First-principles data

## Ba2TiO4(001) surface (I4/mmm), 20.2 Å thick film
DFT-PBE results
ionization energy: 3.22 eV

## Zr4CuHg(101) surface (P4/mmm), 12.4 Å thick film
vdW-DF-cx results
remark: doubtful: it includes the strain energy of another functional's geometry
surface energy: 2.27 J/m2

## LaYSi(100) surface (I4/mmm), 8.9 Å thick film
optB88-vdW results
density of states within about 0.2 eV of the Fermi level: 1.295 states/eV per atom

## GaBSb2(11-20) surface (R3m), 6.1 Å thick film
DFT-PBE results
ionization energy: 4.03 eV

## ZrSnS4 (Imma), (110) surface, 10.3 Å film
optB88-vdW results
computed smallest direct gap: 1.091 eV

## ordered Hf0.5Ti0.5Si(010) surface (Pmc2_1), 5.1 Å thick film
DFT-PBE results
surface energy: 2.31 J/m2

## Ru2Pt2NiAl5(110) surface (P4mm), 8.7 Å thick film
DFT (r2SCAN) results
computed band gap: 0.00 eV

## Ga5AlP3As3 (Pm), neutral V_As (site 2 of 3), 24-atom cell, chemical potentials of the pure elements
DFT-PBE results
formation energy: 3.12 eV

## ordered Sn0.2Si0.3Ge0.5 (Cm), neutral V_Ge (site 5 of 5), 30-atom cell, chemical potentials of the pure elements
MACE-MPA-0 (machine-learned potential) results
formation energy: 0.98 eV

## IrCu (P-6m2)
DFT-PBE results
density of states within about 0.2 eV of the Fermi level: 1.191 states/eV per atom
mean Fermi velocity: 3.016 10⁵ m/s

## Co4GeSi3 (Pm)
DFT-PBEsol results
mean distance from Co to its 10 nearest neighbours: 2.496 Å

## ordered In0.5Ga0.25Al0.25As0.75P0.25(010) surface (Cm), 10.3 Å thick film
DFT-PBE results
computed smallest direct gap: 1.240 eV

## Zn2Al3CrS8 (R-3m)
DFT-PBE results
computed band gap: 1.40 eV

## ordered Ga0.5Al0.5Sb (R3m)
PET-OMAD-S (machine-learned potential) results
formation energy: -0.12 eV/atom

## ordered Zr0.5Ti0.5O2 (I-4m2), In_Ti, sublattice concentration 1/5
revPBE results
net spin moment of the cell: 1 μB
largest spin moment on one atom: 0.186 μB

## KNaPbP2 (P-4m2)
DFT-PBE results
lattice constant a: 4.596 Å
lattice constant c: 7.795 Å
density: 3.341 g/cm³
mean distance to the nearest neighbour: 2.882 Å
mean distance from P to its 4 nearest neighbours: 2.786 Å

## MgCo2S4 (Fd-3m), I_S, sublattice concentration 1/16
MACE-MPA-0 (machine-learned potential) results
substitution energy: 1.15 eV

## PbCdTe2 (R-3m), Sb substituting for Te, 1 in 14
DFT (LDA) results
remark: doubtful: it includes the strain energy of another functional's geometry
substitution energy: 0.92 eV

## FeVO3 (R3c)
DFT-PBEsol results
remark: doubtful
formation energy: -1.89 eV/atom

## rock-salt MgO(001) surface, 6.3 Å thick film
WC results
ionization energy: 5.23 eV
experiment: MgO (Fm-3m): ionisation energy 9.1 eV (UPS)

## CoPtGeSi (P2_1)
DFT-PBE results
shortest distance between two atoms: 2.362 Å

## NaH (I4/mmm), Sr substituting for Na, under +1% of biaxial strain in the (001) plane, 1 in 16
hybrid DFT (HSE06) results
remark: doubtful
net spin moment of the cell: 0.250 μB
largest spin moment on one atom: 0.036 μB

## orthorhombic GeSe, two-dimensional crystal, 1L
PBE0@PBE results
electron affinity: 2.86 eV
experiment: GeSe (Pnma): electron affinity 4.27 eV (ionisation energy less the band gap)

## BiSbSe3, neutral Se vacancy (next to 3 Bi and 3 Sb) in a sheet, 35-atom cell, from the pure elements
WC results
remark: doubtful: it includes the strain energy of another functional's geometry
formation energy: 2.00 eV

## Ti3WCN(010) surface (Imm2), 4.3 Å thick film
DFT-PBE results
computed band gap: 0.00 eV

## β-Sn3N4(0001) surface (P6_3/m), 3.5 Å thick film
PET-OMAD-S (machine-learned potential) results
surface energy: 0.89 J/m2

## ordered In0.5Ga0.5P0.75Sb0.25 (Cmm2), neutral Ga_Sb, 32-atom cell, chemical potentials of the pure elements
optB88-vdW results
remark: doubtful: it includes the strain energy of another functional's geometry
formation energy: 0.90 eV

## GeSi3 (P1), neutral H interstitial, 24-atom cell, Si-rich
DFT-PBEsol results
formation energy: 1.38 eV

## Al2GaP3 (Cmc2_1)
DFT (r2SCAN) results
energy of mixing from GaP and AlP in the P63mc structure: 3.070 meV/atom

## CaAl2Si2, thin film exposing the (11-20) face, thickness of about 8 Å, with substitution of the outermost Ca by Sr
DFT-PBEsol results
ionization energy: 3.46 eV

## In2GaSb2As (Cm)
r2SCAN+D4 results
computed band gap: 0.00 eV

## GeSe2 (Fdd2)
DFT (LDA) results
lattice constant a: 12.25 Å
lattice constant b: 23.23 Å
lattice constant c: 6.880 Å
density: 4.694 g/cm³
mean distance to the nearest neighbour: 2.357 Å
mean distance from Ge to its 4 nearest neighbours: 2.363 Å
experiment: GeSe2 (amorphous): density 4.16 g/cm³ (293 K)